Measurements on unstrained TeO3 (R-3c) find a volume of 11.27 Å³/atom (diffraction). Within PET-OMat-S (machine-learned potential), β-TeO$_{3}$ (uniaxial strain ε = -0.8% along [0001]) is found to have a cell volume per atom of 12 Å³ per atom.
As1 C2 Si1 Ta4 (P$\bar{6}$m2, no. 187) was studied in r²SCAN, where its room-temperature resistivity equals 19 μΩ cm.
Experimentally, FeAs2 (Pnnm) has a = 5.301, b = 5.986, c = 2.882 Å (diffraction, on the paper's own axes) and a density of 7.4 g/cm³ (loellingite). FeAs2 (Pnnm) was studied in r²SCAN, where its cell parameter a equals 5.250 angstrom, its cell length b equals 5.966 angstrom, its c lattice constant equals 2.873 angstrom, its mass density equals 7.592 g/cm³ and its mean nearest-neighbour (NN) spacing equals 2.360 angstrom.
Within LDA, Al1 As2 In5 P4 (P3m1, no. 156) is found to have a cell volume per atom of 25 Å³ per atom.